- NbRhSb(110) (space group F$\bar{4}$3m), film thickness 10.9 Å: DFT (r2SCAN) computed band gap 0.00 eV
- V$_{11}$Ru(001) (space group Immm), film thickness 6.2 Å: hybrid DFT (HSE06) computed band gap 0.00 eV
- Sr$_3$ZnIn(001) (space group Cmcm), film thickness 8.5 Å: hybrid DFT (HSE06) computed band gap 0.00 eV
- SrCaTe4 (space group P4/nbm): sX-LDA computed band gap 0.48 eV
- ScHfRuIr (space group Imm2): hybrid DFT (HSE06) computed band gap 0.00 eV
- MoPbO$_4$ (space group I4$_1$md): DFT (r2SCAN) computed band gap 1.32 eV
- Cs$_2$PbCl$_2$Br$_2$(001) (space group I4/mmm), film thickness 8.9 Å: DFT (r2SCAN) computed band gap 2.90 eV
- tetragonal Cs2HgSnTe4 (space group I-42m), (100)-oriented surface, film 13.5 angstroms in thickness: DFT (r2SCAN) computed band gap 1.32 eV
- TaWN (space group P4/nmm): r²SCAN+SOC computed band gap 0.00 eV
- V$_2$Al$_3$(001) (space group P4$_1$32), film thickness 10.0 Å: r²SCAN+D3(BJ)-ATM computed band gap 0.00 eV
- Zr$_8$C$_3$N$_2$(110) (space group C2/m), film thickness 11.1 Å: DFT (PBEsol) computed band gap 0.00 eV
- Hf$_4$MnRh$_3$(110) (space group P4/mmm), film thickness 9.1 Å: HISS computed band gap 0.00 eV
- CrB-type WB(100), film thickness 9.5 Å: DFT-LDA computed band gap 0.00 eV; vs experiment: bulk WB (Cmcm): band gap 0 eV (a metal, no gap)
- LaCuAlSi$_2$(100) (space group I$\bar{4}$m2), film thickness 4.1 Å: DFT (PBEsol) computed band gap 0.00 eV
- CaCu4Zn2, (101) film, about 8 Å thick (on the ordered crystal's own axes): hybrid DFT (HSE06) computed band gap 0.00 eV
- RbNaCdO2 (space group C2/c), (001) surface, 9.6 Å film: hybrid DFT (HSE06) computed band gap 2.49 eV
- NbSeTe (space group R3m): HSE06+D3(BJ) computed band gap 0.00 eV
- Au$_2$SnBi$_2$(010) (space group P2$_1$/m), film thickness 8.6 Å: r²SCAN+SOC computed band gap 0.00 eV
- La2NiSb (space group Pnma), (010) surface, 6.7 Å film: hybrid DFT (HSE06) computed band gap 0.00 eV
- ordered In$_{0.4}$Al$_{0.6}$P(100) (space group C2), film thickness 13.3 Å: PBEsol+D3(BJ) computed band gap 1.14 eV
- ErAg2In (space group Fm-3m), (110) surface, 4.9 Å film: DFT (r2SCAN) computed band gap 0.00 eV
- Fe$_2$Pd$_4$Ni$_5$ (space group C2/m): DFT (r2SCAN) computed band gap 0.00 eV
- MnRhNiGa(110) (space group F$\bar{4}$3m), film thickness 4.2 Å: HSE03 computed band gap 0.00 eV
- ordered In$_{0.8}$Al$_{0.2}$P$_{0.6}$Sb$_{0.4}$ (space group Imm2): hybrid DFT (HSE06) computed band gap 0.72 eV
- Sr$_3$In$_4$Ga$_2$(010) (space group C2/m), film thickness 7.3 Å: hybrid DFT (HSE06) computed band gap 0.00 eV
- PdNiIn$_2$Bi (space group P3m1): DFT (PBEsol) computed band gap 0.00 eV
- ordered W$_{0.5}$Mo$_{0.5}$S$_{1.5}$Se$_{0.5}$ (space group Pmn2$_1$), sheet, 2 ML: rVV10 computed band gap 1.03 eV
- SrCuZnGe$_2$(100) (space group P4/nmm), film thickness 8.6 Å: HSE03 computed band gap 0.00 eV
- In$_2$AlAsSb$_2$(100) (space group I$\bar{4}$m2), film thickness 8.8 Å: DFT (r2SCAN) computed band gap 1.07 eV
- W$_4$Ru$_3$Co (space group Fmmm): DFT (PBEsol) computed band gap 0.00 eV
- CdHg3Mg4S2Se6 (space group Cm): hybrid DFT (HSE06) computed band gap 1.19 eV
- BaRuIrAs$_2$(100) (space group I$\bar{4}$m2), film thickness 4.1 Å: DFT (PBEsol) computed band gap 0.00 eV